With r²SCAN, we obtain for a neutral vacancy on the Ti sublattice (V_Ti) (8-fold site) in Ti5Te8 [C2/m] (supercell size: 26 atoms, chemical potential limit: Te-rich) a formation enthalpy of -0.96 eV.
Calculations on Ca2Zn2CuAl [Cmcm] with OFR2 yield a density of electronic states g(E) within roughly 0.4 eV on either side of the Fermi level of 0.454 states/eV per atom.
With HSE06, we obtain for In substituting for V (6-fold site) in V3B2 [P4/mbm] (1 in 18) a density of electronic states g(E) within roughly 0.4 eV on either side of the Fermi level of 0.283 states/eV per atom.
With EAM (force field), we obtain for Ta3TiMo2Pt2 [I4mm] (remark: doubtful: the cell and its end members may not have kept one structure) a ΔH_mix relative to Ti2MoPt (P4/mmm) and Ta2MoPt (P4/mmm) of 8.538 meV per atom.
With SOGGA, we obtain for FeCu3Sb4Te4 [Pm] (remark: not the ground state) a density of electronic states g(E) within roughly 0.4 eV on either side of the Fermi level of 0.392 states/eV per atom, a spin polarization near the Fermi level of -45.26 % and a largest atomic spin magnetic moment of 2.256 μB.
Calculations on a (010)-oriented surface of Tl2Cu2HfS4 [C2/m] (5.6 Å thin film) with r²SCAN yield an ionization potential of 4.65 eV.
With HSE06, we obtain for a neutral vacancy on the Sb sublattice (V_Sb) in InAu2Sb [Pm] (supercell of 32 atoms) a density of electronic states g(E) within roughly 0.4 eV on either side of the Fermi level of 0.345 states/eV per atom.
Calculations on a (001) film of Pd2Au4In3 (about 8 Å thick (on the ordered crystal's own axes)) with sX-LDA yield a work function of 4.66 eV.
Calculations on a (001)-oriented surface of RuInO4 [P2/c] (7.8 Å thin film) with HSEsol (remark: not the ground state) yield a total magnetic moment per atom of 0.28 μB/atom.
Calculations on a neutral vacancy on the Lu sublattice (V_Lu) in Lu4Ru7Ge6 [Im-3m] (34-atom cell, μi = μi(pure element)) with r²SCAN yield a formation enthalpy of 4.67 eV.
Calculations on Sb incorporated on the Pb sublattice (Sb_Pb) in Sr2PbSnO6 [P21/c] (1 out of 4) with HSE06 yield a calculated maximum gap around the Fermi energy of 2.073 eV and a calculated highest occupied to lowest unoccupied eigenvalue gap of 0.000 eV.
Calculations on CuInTeS [Cc] with r²SCAN yield a formation enthalpy of -0.48 eV/atom.
With r²SCAN, we obtain for LaRhP [I41md] a unit-cell edge length a of 4.144 Å, a c lattice constant of 14.36 Å, a calculated density of 7.346 g/cm³, an average nearest-neighbor distance of 2.633 Å and a shortest interatomic distance of 2.390 Å. When LaRhP (I41md) is measured, a = 4.185 Å.
With r²SCAN, we obtain for a (10-11)-oriented surface of CoCu [R-3m] (8.5 Å thin film) a calculated band gap of 0.00 eV.
Calculations on Fe2CoNi2 [R-3m] with PET-OMat-S (machine-learned potential) yield a stiffness matrix element C44 of 51.87 GPa, a Poisson's ratio (Hill) of 0.346, a longitudinal wave velocity of the polycrystalline aggregate of 5.364 km/s, a transverse elastic wave velocity in the polycrystal of 2.600 km/s and an elastic-constant Debye temperature TD of 389.6 K.
Calculations on BaMg2 [P63/mmc] with r²SCAN yield a unit-cell edge length a of 6.658 Å and a c lattice constant of 10.56 Å. Experimentally, it has a = 6.679, c = 10.613 Å (diffraction).
With SCAN+rVV10, we obtain for a (010)-oriented surface of ordered K0.4Li0.6Br [C2/m] (8.4 Å thin film) an ionization potential of 6.57 eV.
Calculations on ordered P2Se0.5S2.5 [P1] with HSE06+D3 yield a ΔH_mix relative to P2S3 (P21/c) and P2Se3 (P21/c) of 1.704 meV per atom.
Calculations on RbCaVI4Cl2 [C2] with HSE06 yield a calculated band gap of 2.24 eV.
With r²SCAN, we obtain for Ba3MnNb2O9 [P-3m1] a unit-cell edge length a of 5.824 Å and a c lattice constant of 7.160 Å. Measurements on it find a = 5.812, c = 7.144 Å (diffraction).
With r2SCAN+SOC, we obtain for neutral vanadium on the Sb site (next to 10 Ti) in Ti10VSb5 [C2] (supercell of 32 atoms) a density of electronic states g(E) within roughly 0.4 eV on either side of the Fermi level of 0.933 states/eV per atom.
Calculations on a neutral vacancy on the K sublattice (V_K) in KNa2NiO2 [I4/mmm] (30-atom cell, μi = μi(pure element)) with r2SCAN+rVV10 (remark: doubtful: the cells may be in different spin or electronic states, so their differences needn't come from the stated change) yield a formation enthalpy of 0.10 eV.
With SCAN, we obtain for In2SbBi [I-42d] (remark: doubtful: it includes the strain energy of another functional's geometry) a formation enthalpy of -0.13 eV/atom.
Calculations on a neutral H interstitial defect (H_i) in Ti2Ir9Ni [P4/mmm] (supercell of 48 atoms) with r²SCAN yield a largest displacement of a host atom of 0.090 Å.